monoclinic HfSSe [Cm]
functional: r2SCAN
remark: doubtful: it includes the strain energy of another functional's geometry
formation energy per atom: -1.7 eV per atom

trigonal WNbSe$_2$Te$_2$ [P3m1], +3% equibiaxial strain in (0001)
functional: LDA
calculated bandgap: 0.0 eV

Co4BC [I422], no spin
functional: PBEsol
density of states within about 0.2 eV of the Fermi energy: 1.642 states/eV per atom
energy difference ΔE relative to the calculation started from ferromagnetic (FM) order: 45.41 meV per Co atom

orthorhombic TiMgCl$_3$ [Cmcm]
functional: PBEsol
highest spin magnetic moment among all atomic sites: 1.795 Bohr magnetons

cubic GeSe
functional: PBE
average volume per atom: 23 Å³ per atom
measured: GeSe (Pnma): volume 22.91 Å³/atom (diffraction)

FeCo2NiB4 [Amm2]
functional: r2SCAN
average volume per atom: 8 Å³ per atom

cubic FeAl$_3$ [Pm$\bar{3}$m], -1.2% equibiaxial strain in (110)
functional: rev-vdW-DF2
remark: doubtful
average volume per atom: 13 Å³ per atom

IrCo3 [Cmc21]
functional: PBE
density of states within about 0.2 eV of the Fermi energy: 1.136 states/eV per atom
spin polarization near E$_F$: -19.93 %
highest spin magnetic moment among all atomic sites: 1.736 Bohr magnetons

cubic GaNi$_4$CuSe$_8$ [F$\bar{4}$3m], +0.75% equibiaxial strain in (110)
functional: r2SCAN
calculated bandgap: 0.0 eV

tetragonal WSe$_3$ [P4/ncc], -0.5% equibiaxial strain in (001)
functional: GFN1-xTB (tight binding)
remark: doubtful: it relaxed to a cell whose proportions differ from the given one's by over 8%
m$_e$*: 0.77 mₑ

monoclinic Mn$_3$SSe$_2$ [C2/m], +4.5% equibiaxial strain in (010)
functional: MACE-MPA-0 (machine-learned potential)
E(ε) − E(0): 23.96 meV/atom
mean in-plane normal stress in the tension-positive convention: 4.371 GPa

monoclinic Fe$_2$BiSbO$_6$ [Cm], -1% equibiaxial strain in (100)
functional: PW91
remark: doubtful
density of states within about 0.2 eV of the Fermi energy: 0.150 states/eV per atom
spin polarization near E$_F$: -15.73 %

tetragonal PbSiC$_2$ [P$\bar{4}$m2]
functional: GW (G₀W₀@LDA)
calculated bandgap: 1.5 eV

tetragonal Hf$_3$PbSr$_2$O$_9$ [P4/mmm], +3.6% shear deformation between [100] and [001]
functional: PBE0@PBE
calculated direct gap E$_g$,dir: 5.240 eV

C [Fd-3m]
functional: rev-vdW-DF2
K$_0$: 435 GPa
measured: bulk modulus 442 GPa (diamond)

rhombohedral TaHfC$_2$ [R$\bar{3}$m]
functional: PET-OMAD-S (machine-learned potential)
remark: without LO-TO splitting
top zone-centre optical mode: 697 cm^-1

tetragonal NbSrO$_2$S [P4/mmm]
functional: MACE-MPA-0 (machine-learned potential)
average volume per atom: 17 Å³ per atom

orthorhombic NbTaLu$_2$O$_8$ [Immm], uniaxial [001] strain of +1.2%
functional: PBEsol
directionally averaged hole effective mass (harmonic mean): 2.537 mₑ
E(ε) − E(0): 1.487 meV/atom
uniaxial stress σ (positive in tension): 3.446 GPa

ScCl$_3$, atomically thin sheet, in the FeCl$_3$ lattice
functional: LDA+U
VBM depth below vacuum: 7.9 eV

orthorhombic Al$_2$In$_4$P$_3$As$_3$ [Pmm2], -2% equibiaxial strain in (001)
functional: r2SCAN+D3(BJ)
calculated direct gap E$_g$,dir: 1.205 eV

PbMgSe2 [P3m1]
functional: RPBE
calculated bandgap: 1.3 eV

monoclinic ordered Zr$_{0.25}$Ti$_{0.75}$O$_2$ [P2]
functional: GFN1-xTB (tight binding)
average volume per atom: 10 Å³ per atom

rutile ZnF$_2$ [P4$_2$/mnm], +2.4% equibiaxial strain in (001)
functional: PET-OMAD-S (machine-learned potential)
average volume per atom: 12 Å³ per atom
measured: unstrained ZnF2 (P42/mnm): volume 11.55 Å³/atom (diffraction)

cubic ordered GaSb$_{0.75}$P$_{0.25}$ [P$\bar{4}$3m]
functional: PBEsol
remark: doubtful
density of states within about 0.2 eV of the Fermi energy: 0.022 states/eV per atom